First-principles data

With vdW-DF-cx, we obtain for tetragonal CsMg4PAs2 in P4/mmm (P = 1.5 GPa) a lowest optical phonon at the zone centre (negative if imaginary) of 63.18 cm⁻¹. With HSE06 hybrid DFT, we obtain for tetragonal Pd5InSb in P4/mmm a density of states within about 0.2 eV of the Fermi level of 0.139 states/eV per atom. With DFT (PBEsol), we obtain for rhombohedral ordered In0.2Al0.8N in R3m a transverse speed of sound in a polycrystal of 4.744 km/s and an elastic Debye temperature of 698.6 K. With HSE06+D3(BJ), we obtain for trigonal Mo3PtS7Te in P3m1 a volume of 17.7 Å³ per atom. Calculations on triclinic ZnGa2STe2Se in P1 (under biaxial strain of -1.6% in the (100) plane) with DFT (PBEsol) yield a calculated band gap of 0.85 eV. With PET-OMat-S (machine-learned potential), we obtain for CrB2 in R-3m (on the lattice of MoB2) (remark: without LO-TO splitting) a top optical phonon of 884 cm⁻¹. With TASK, we obtain for tetragonal Ag2InBSe4 in I-4 a mean electron mass of 0.15 electron masses. Calculations on tetragonal Ti8Mo2NiPd in I4/mmm with r2SCAN+rVV10 yield a volume of 15.5 Å³ per atom. With r2SCAN meta-GGA, we obtain for orthorhombic KMgVO4 in Cmcm a mean electron mass of 4.94 electron masses. Calculations on PtTe2 in P-3m1 (-0.8% biaxial strain in the (0001) plane) with rSCAN yield a density of states within about 0.2 eV of the Fermi level of 0.378 states/eV per atom, a mean Fermi velocity of 5.107 10⁵ m/s, an energy relative to the unstrained cell of 1.475 meV/atom and a mean in-plane stress, positive in tension of -1.205 GPa. Calculations on Zr3PtNi2Zn3 in P-62m with PET-OMat-S (machine-learned potential) yield a volume of 16.4 Å³ per atom. Calculations on monoclinic HfO2 in P21/c with r2SCAN meta-GGA yield a volume of 11.4 Å³ per atom. Experimentally, it has a volume of 11.53 Å³/atom (diffraction). Calculations on cubic WSe3 in Im-3 (under biaxial strain of -2% in the (001) plane) with r2SCAN meta-GGA yield an energy relative to the unstrained cell of 11.27 meV/atom and a mean in-plane stress, positive in tension of -4.348 GPa. With DFT (PBEsol), we obtain for tetragonal ordered Cs0.5Rb0.5KSe in P4mm a volume of 37.3 Å³ per atom. With PET-MAD-S 1.6 (machine-learned potential), we obtain for Cd2Zn2STe2Se in Pm a bulk modulus of 49 GPa. Calculations on C38-type MnAlGe (under biaxial strain of +1% in the (110) plane) with rev-vdW-DF2 yield a volume of 15.0 Å³ per atom. As measured, unstrained MnAlGe (P4/nmm) has a volume of 15.15 Å³/atom (diffraction). Calculations on monoclinic Ta2AgPdAl2 in C2/m with DFT (PBEsol) yield a bulk modulus of 183 GPa. With rVV10, we obtain for trigonal ordered SnS0.25Se1.75 in P3m1 (same cell size and shape as Pt4SSe7) a density of states within about 0.4 eV of the Fermi level of 0.286 states/eV per atom. Calculations on rhombohedral CaZn3SeTe3 in R3m (P = 4 GPa) with r2SCAN+D4 yield a mean electronic relative permittivity of 6.556, a long-wavelength refractive index (mean over directions) of 2.560 and a birefringence (extraordinary less ordinary index) of -0.140. With DFT (PBEsol), we obtain for α-VIr in Cmmm (remark: without LO-TO splitting) a top optical phonon of 339 cm⁻¹. Calculations on rhombohedral CaHgSe2 in R-3m with MGGAC yield a mean electron mass of 0.36 electron masses. Calculations on Zr2Ir3Ga2 in R-3m with r2SCAN meta-GGA (remark: without LO-TO splitting) yield a top optical phonon of 226 cm⁻¹. With MS1, we obtain for monoclinic ordered Cs1.5K0.5AuP in Pm an energy of formation of -0.49 eV per atom. Calculations on cubic ScZrRu2 in Fm-3m with PET-OMAD-S (machine-learned potential) yield a bulk modulus of 162 GPa.